First-principles data

formula; symmetry; expt.; functional; result
beta-AgVO3; Cm, #8; -; HSE06 hybrid DFT; theoretical lowest direct bandgap 2.87 eV
Hg2GeSe4; I-4, #82; band gap = 1.17 eV (low-temperature tetragonal); HSE06 hybrid DFT; theoretical lowest direct bandgap 1.24 eV
Y3Al3V2O12; Ia-3d, #230; -; r2SCAN+U; theoretical lowest direct bandgap 1.60 eV
Ca6Mg7H26; C2/m; -; HSE06 hybrid DFT; theoretical lowest direct bandgap 3.97 eV
CaCdZn2Te4; I-42m, #121; -; r2SCAN+rVV10; theoretical lowest direct bandgap 1.68 eV
chalcopyrite MgSiAs2; I-42d, #122; band gap = 1.83 eV; r2SCAN+rVV10; theoretical lowest direct bandgap 1.45 eV
As2Se5; Fdd2, #43; -; HSE06 hybrid DFT; theoretical lowest direct bandgap 2.47 eV
elpasolite Rb2NaAlF6; -; -; r2SCAN meta-GGA; theoretical lowest direct bandgap 8.15 eV
Y5V2O12; P-1, #2; -; r2SCAN+U; theoretical lowest direct bandgap 1.05 eV
LiSrSb; Pnma, #62; -; r2SCAN+rVV10; theoretical lowest direct bandgap 1.00 eV
LiMnIrH6; F-43m; -; HSE06 hybrid DFT; theoretical lowest direct bandgap 4.19 eV
GaAlSb2; R3m, #160; -; HSE06 hybrid DFT; theoretical lowest direct bandgap 1.05 eV
orthorhombic MgGeN2; Pna21; MgGeN2 (Pna21): band gap = 4.28 eV (film, optical transmittance); HSE06 hybrid DFT; "theoretical lowest direct bandgap 4.14 eV; theoretical band gap in the presence of spin-orbit coupling 4.14 eV"
Y2Te3; Fddd; -; HSE06 hybrid DFT; theoretical lowest direct bandgap 1.29 eV
CuScSe2; I-42d, #122; -; HSE06 hybrid DFT; "theoretical lowest direct bandgap 2.33 eV; theoretical band gap in the presence of spin-orbit coupling 2.08 eV"
Sr2FeN2; C2/m; -; r2SCAN meta-GGA; theoretical lowest direct bandgap 0.81 eV